Simulation summary

PBE+D3(BJ) run on Mn4Se3Te in #38, two-dimensional structure, 2 layers thick finished: D(E) averaged from about 0.2 eV below to about 0.2 eV above E_F = 0.546 states/eV per atom, spin polarisation near the Fermi level = 43.71 %, maximum local spin moment = 1.596 μB
PBEsol run on Mg2Zn2S3Se in P3m1, (11-20) surface, 5.9 Å film finished: mean distance to the closest neighbouring atom = 2.332 angstrom, slab thickness between the outermost nuclei = 4.361 angstrom, smallest interatomic separation = 2.238 angstrom
r2SCAN run on Pd3Ni in #15, (0 0 1) facet, 4.4 Å thick film finished: D(E) averaged from about 0.2 eV below to about 0.2 eV above E_F = 0.782 states/eV per atom, spin polarisation near the Fermi level = -48.67 %, maximum local spin moment = 1.183 μB
LDA run on CsCl-type LiAg in Pm-3m, (110) surface, 8.9 Å film (remark: doubtful: it includes the strain energy of another functional's geometry) finished: surface energy = 0.81 J/m²
PBE run on ZnTe in #216, (1 1 0) facet, 6.6 Å thick film finished: EA = 3.56 eV [experiment: ZnTe (zincblende, F-43m): electron affinity 3.53 eV]
LDA run on Tl2VCS in #187, (11-20) facet, 6.8 Å thick film (remark: doubtful) finished: D(E) averaged from about 0.2 eV below to about 0.2 eV above E_F = 0.658 states/eV per atom, spin polarisation near the Fermi level = 7.99 %, maximum local spin moment = 0.688 μB
PBE+D3(BJ) run on Sn3Se2S4 in #2 finished: effective mass of electrons = 0.35 m₀
PBE run on SiO2 in Cc finished: cell length a = 5.104 angstrom, cell parameter along the b axis = 8.773 angstrom, unit-cell parameter c = 8.411 angstrom, calculated density = 2.120 g/cm³, mean distance to the closest neighbouring atom = 1.620 angstrom, angle β between the conventional lattice vectors a and c = 91.42 deg [experiment: a = 18.49, b = 4.991 Å (single crystal, single-crystal X-ray diffraction, on the paper's own axes), density 2.27 g/cm³ (tridymite (monoclinic))]
PBEsol run on Zn5S2Se2Te in #44, (1 0 0) facet, 8.0 Å thick film finished: mean distance to the closest neighbouring atom = 2.351 angstrom, slab thickness between the outermost nuclei = 6.984 angstrom, smallest interatomic separation = 2.268 angstrom
EAM (force field) run on omega-Zr in P6/mmm finished: volume = 23.3 Å³/atom [experiment: Zr (Im-3m): volume 23.72 Å³/atom (diffraction)]
LAK run on TaWS4 in #164, neutral sulfur antisite on the tungsten site, relative to the pure elements, supercell of 36 atoms (remark: doubtful: it includes the strain energy of another functional's geometry) finished: formation enthalpy = 6.84 eV
HSE03 run on GaAl3N4 in #215 finished: computed energy gap = 4.40 eV [experiment: Al0.75Ga0.25N (alloy, wurtzite, P63mc): band gap 5.25 eV (film, 300 K, deep-UV photoluminescence)]
PBE+D3 run on 4H-SnS2 in P63mc, sheet, 2 layers finished: cleavage energy E_cl = 0.34 J/m²
r2SCAN run on δ-AuSn in #194, (10-10) facet, 18.8 Å thick film finished: surface energy = 0.60 J/m²
PBE run on face-centered cubic Ni, substitutional zinc, 1/27 substitution (remark: doubtful) finished: total magnetic moment per cell = 15.65 μB
PBE run on SrNi2Ge2 in I4/mmm finished: ΔH_f = -0.51 eV atom⁻¹